Calculated properties

crystal  space group  case  observed  functional  remark  calculated energy gap [eV]
YFeZn5  P4/mmm  -  -  PBEsol+DMFT  not the ground state  0.00
SnTeS4  P-1  -0.5% equibiaxial strain in (100)  -  r²SCAN+rVV10  -  1.04
In6S7  P2_1/m  -1.5% equibiaxial strain in (001)  unstrained In6S7 (P21/m): band gap 0.93 eV (optical band-edge spectroscopy)  HSE06 hybrid DFT  -  0.81
AuIn2  Pnma  -1% biaxial strain in the (010) plane  unstrained AuIn2 (Fm-3m): band gap 0 eV (a metal, no gap)  DFT (PBEsol)  -  0.00
VCoGe  Pnma  -  -  MGGAC  -  0.00
K2NaUCl6  Fm-3m  -  -  r2SCAN meta-GGA  -  1.12
C3H7NO2Se  P2_12_12_1  -  -  HSE06+D3(BJ)  -  5.59
ZnTe  R3m  -  ZnTe (F-43m): band gap 2.26 eV  PBE0-1/3  -  3.44
Ti2TaNbNi2Si10  I4/mmm  -  -  HSE06 hybrid DFT  -  0.00
NaCaSbCl6  P312  -  -  DFT-LDA  -  3.24
C7H4Cl2Se  P2_1/m  -  -  PBEsol+D3(BJ)  -  0.86
Ir5Ni3  I-4m2  -  -  HSE06 hybrid DFT  -  0.00
Pb6SnSTe6  R3m  -  -  HSE06 hybrid DFT  -  0.87
MgCd4STe4  I-4m2  lattice parameters set to MgHg4STe4 values  -  B3PW91  -  2.10
Sr3AsClBr2  P4/mmm  -0.5% equibiaxial strain in (001)  -  HSE06 hybrid DFT  -  2.29
HfO2  Pa-3  -  HfO2 (P21/c): band gap 5.9 eV  GW (G0W0@PBEsol)  -  5.46